Computed values

calcium antimonide (CaSb<sub>2</sub>) in P2<sub>1</sub>/m | DFT-PBE | unit-cell edge length a 4.686 Å | lattice constant b 4.291 Å | unit cell dimension c 8.881 Å | ρ<sub>calc</sub> 5.453 g/cm3 | nearest-neighbor distance averaged over all atoms 3.102 Å | lattice parameter β (conventional cell) 104.7 °; vs lab value: a = 4.74, b = 4.18, c = 9.071 Å (monoclinic, 300 K, powder XRD, on the paper's own axes)
PdNiSi2 in Pmc21 | DFT-PBEsol | unit-cell edge length a 3.372 Å | lattice constant b 5.842 Å | unit cell dimension c 5.348 Å | ρ<sub>calc</sub> 6.975 g/cm3 | nearest-neighbor distance averaged over all atoms 2.325 Å | minimum nearest-neighbour distance 2.302 Å
Cu2Sb-type MnAlGe in P4/nmm | DFT (r2SCAN) | unit-cell edge length a 3.859 Å | unit cell dimension c 5.978 Å; vs lab value: a = 3.91, c = 5.943 Å (tetragonal, X-ray diffraction)
Sn<sub>2</sub>S<sub>3</sub>Te in Imm2 | DFT-PBE | unit-cell edge length a 7.385 Å | lattice constant b 8.020 Å | unit cell dimension c 10.96 Å | ρ<sub>calc</sub> 4.719 g/cm3 | nearest-neighbor distance averaged over all atoms 2.659 Å | minimum nearest-neighbour distance 2.591 Å
ZrSiO in P4/nmm | DFT (r2SCAN) | unit-cell edge length a 3.297 Å | unit cell dimension c 7.305 Å
In<sub>2</sub>PAs in P-4m2, In-site Pb (PbIn), x_Pb = 25% | DFT-PBEsol | unit-cell edge length a 4.316 Å | unit cell dimension c 6.068 Å | mean dopant–neighbour distance over the 4 closest atoms 2.754 Å | per-atom volume change ΔV/V<sub>0</sub> 5.770 %
Pb<sub>3</sub>Sn<sub>2</sub>S<sub>2</sub>Te<sub>3</sub> in C2 | DFT-PBEsol | unit-cell edge length a 7.581 Å | lattice constant b 21.85 Å | unit cell dimension c 4.333 Å | ρ<sub>calc</sub> 7.359 g/cm3 | nearest-neighbor distance averaged over all atoms 2.997 Å | mean nearest-neighbour (NN) distance of sulfur for a coordination number of 6 2.997 Å
lithium fluoride (LiF) | DFT-PBEsol | unit-cell edge length a 4.002 Å | ρ<sub>calc</sub> 2.688 g/cm3 | nearest-neighbor distance averaged over all atoms 2.001 Å | mean nearest-neighbour (NN) distance of lithium for a coordination number of 6 2.001 Å; vs lab value: a = 4.026 Å (cubic, 298 K, asymmetric X-ray film method), density 2.638 g/cm³ (NaCl structure)
indium gallium aluminum nitride InGaAl2N4 in P-42m, zinc-for-gallium substitution (Zn_Ga), substituted fraction x = 1/4 | DFT (r2SCAN) | unit-cell edge length a 4.545 Å | unit cell dimension c 4.600 Å | mean dopant–neighbour distance over the 4 closest atoms 2.050 Å | per-atom volume change ΔV/V<sub>0</sub> 0.370 %
gallium bismuth selenide (Ga<sub>2</sub>BiSe<sub>4</sub>) in P4/nnc | DFT (r2SCAN) | unit-cell edge length a 7.872 Å | unit cell dimension c 12.64 Å
AlRe3 in Fm-3m | DFT-PBEsol | unit-cell edge length a 6.116 Å | ρ<sub>calc</sub> 17.01 g/cm3 | nearest-neighbor distance averaged over all atoms 2.648 Å | mean nearest-neighbour (NN) distance of rhenium for a coordination number of 8 2.648 Å
marcasite-type OsP<sub>2</sub> in Pnnm | DFT (r2SCAN) | unit-cell edge length a 5.100 Å | lattice constant b 5.910 Å | unit cell dimension c 2.945 Å | ρ<sub>calc</sub> 9.436 g/cm3 | nearest-neighbor distance averaged over all atoms 2.277 Å | minimum nearest-neighbour distance 2.237 Å; vs lab value: a = 5.084, b = 5.874, c = 2.904 Å (120 K, diffraction, on the paper's own axes), density 9.47 g/cm³ (orthorhombic)